Simulation summary

DFT-r2SCAN gives the (001) surface of MgNi2H3 (Cmce) an adsorption energy of whole H2 in r2SCAN of -0.26 eV.
DFT-HSE06 predicts that ZnHf3V8O24 (P-1) has a volume of 14 Å³/atom.
DFT-HSE06 gives AuScO2 (#194) a calculated least direct gap of 3.01 eV, a calculated band gap with spin-orbit coupling of 2.75 eV, a density of 8.22 g/cm³ and an energy above competing phases of 18 meV/atom.
DFT-r2SCAN gives the (0001) Zn4Ta2O9 surface (#165) an ionization potential of 6.2 eV.
r2SCAN+rVV10 gives Cd6GeTe8 (F-43m) a volume of 34 Å³/atom.
r2SCAN+U gives Ce3(PO4)4 (P1) a volume of 13 Å³/atom.
DFT-r2SCAN predicts that Ba5Ru6O24 (#2) has a density of 4.51 g/cm³, an energy above competing phases of 37 meV/atom, a cohesive energy of 4.95 eV/atom and a states at Fermi level of 0.22 per eV per atom.
DFT-r2SCAN gives Rh5Ge3 (#164) a density of 10.14 g/cm³, an energy above competing phases of 72 meV/atom, a cohesive energy of 5.28 eV/atom and a states at Fermi level of 0.54 per eV per atom. When Rh5Ge3 (Pbam) is measured, the density is 11 g/cm³ (calculated from X-ray cell).
r2SCAN+rVV10 predicts that the (111) GeOF2 surface (#62) has a surface energy of 0.4 J/m2.
r2SCAN+rVV10 predicts that RuTeSe (P213) has a formation energy of -0.5 eV/atom.
DFT-r2SCAN gives Cs3Na2Ti8O18 (#12) a density of 4.00 g/cm³, a cohesive energy of 5.99 eV/atom and a states at Fermi level of 0.133 per eV per atom.
PBEsol ΔSCF, scaled to measurement gives Sr3Al2Si3O12 (#230) an estimated energy of Ce³⁺'s lowest 4f-5d absorption of 2.56 eV.